Computed values

Crystal & Symmetry & System & Method & Remark & Result & experiment \\
\hline
Al₃As₂N & #119 & +4.5% biaxial strain in the (001) plane & revM11 & - & calculated min. direct gap 6.239 eV & - \\
BaLaTe₂ & #123 & - & PBEsol & - & bulk resistivity at room temperature 26.6 μΩ-cm & - \\
AuCuZr₂ & #139 & - & HSE06 & - & average DOS within approximately ±0.2 eV of the Fermi level 0.925 states/eV per atom; average Fermi velocity 5.066 10⁵ m/s & - \\
GeSe₄Sn₃ & #6 & - & HSE06 & - & calculated min. direct gap 1.438 eV & - \\
Ni2B & I4/mcm & -1.2% uniaxial strain along [001] & PET-OMAD-S (machine-learned potential) & without LO-TO splitting & ω_max(Γ) 495 cm^-1 & - \\
Ag₅MgSr & #119 & - & PET-OMAD-S (machine-learned potential) & - & elastic modulus C44 22.69 GPa; VRH Poisson's ratio 0.319; longitudinal sound velocity vl (polycrystalline) 3.655 km s⁻¹; transverse sound velocity vt of the polycrystalline aggregate 1.885 km s⁻¹; Debye temperature ΘD from the average sound velocity 232.1 K & - \\
Au₂BaO₄ & #88 & +2.4% uniaxial strain along [001] & r2SCAN & - & a-axis lattice constant 6.407 Å; c 10.52 Å; density 9.159 g/cm^3; mean distance to the closest neighbouring atom 2.119 Å; shortest bond length from Ba to its first coordination sphere 2.746 Å; d_max from Ba to its first coordination shell 2.801 Å & unstrained Au2BaO4 (I41/a): a = 6.43 Å (single crystal, single-crystal X-ray diffraction) \\
rock-salt aluminum nitride & - & - & PBEsol & without LO-TO splitting & ω_max(Γ) 464 cm^-1 & AlN (F-43m): highest zone-centre phonon = 646 cm⁻¹ (film, infrared spectroscopic ellipsometry) \\
N₃Sc₄ & #139 & - & r2SCAN & - & bulk resistivity at room temperature 27.4 μΩ-cm & - \\
Al2Ga3BP6 & Pmm2 & - & HSE06 & - & calculated VBM–CBM gap 1.57 eV & - \\
Mg2Nb2O7 & C2/m & - & LDA & - & conduction-band effective mass 1.76 m0 & - \\
Al₂AsInP₂ & #119 & - & SG4 & - & cell volume per atom 22.6 A^3/atom & - \\
AgSe₄Sr₂Y & #10 & - & evGW0@r²SCAN & - & calculated min. direct gap 2.642 eV & - \\
PbS₄TeZn₄ & #160 & - & LDA & - & cell volume per atom 22.5 A^3/atom & - \\
AlNbNi₂ & #123 & - & PBEsol & - & cell volume per atom 12.7 A^3/atom & - \\
2H-SiC & P63mc & -1.5% uniaxial strain along [0001] & r2SCAN & - & a-axis lattice constant 3.078 Å; c 4.971 Å; density 3.264 g/cm^3; mean distance to the closest neighbouring atom 1.877 Å; shortest bond length from C to its first coordination sphere 1.877 Å; d_max from C to its first coordination shell 1.879 Å & unstrained SiC (2H wurtzite, P63mc): density = 3.2 g/cm³ (single crystal, X-ray density, X-ray diffraction); unstrained SiC (2H, P63mc): a = 3.08 Å (approximate value) \\
Mn₂OsSi & #216 & - & HSE06 & not the ground state & ΔEf -0.13 eV/atom & - \\
BrFSn & #12 & - & LDA & without LO-TO splitting & ω_max(Γ) 278 cm^-1 & - \\
As₂Ge₂Te₅ & #164 & - & vdW-DF2 & - & calculated min. direct gap 0.502 eV & - \\
CdInSbSe & #160 & - & HISS & - & calculated VBM–CBM gap 0.69 eV & - \\
SrCu2Se2 & P-3m1 & - & GAM & - & lowest Γ-point phonon frequency excluding acoustic modes (imaginary reported as negative) -35.56 cm^-1 & - \\
AlB₂P₃ & #156 & +0.75% uniaxial strain along [0001] & r2SCAN & - & lowest Γ-point phonon frequency excluding acoustic modes (imaginary reported as negative) 125.9 cm^-1 & - \\
BaS₃Sr₂ & #71 & - & PBEsol & - & harmonic mean of the directional hole effective masses 0.735 m0; GH 17.38 GPa; VRH Young's modulus 45.74 GPa; VRH Poisson's ratio 0.316; longitudinal sound velocity vl (polycrystalline) 4.124 km s⁻¹ & - \\
MgNi & P4/mmm & - & LDA & doubtful & average Fermi velocity 4.532 10⁵ m/s & - \\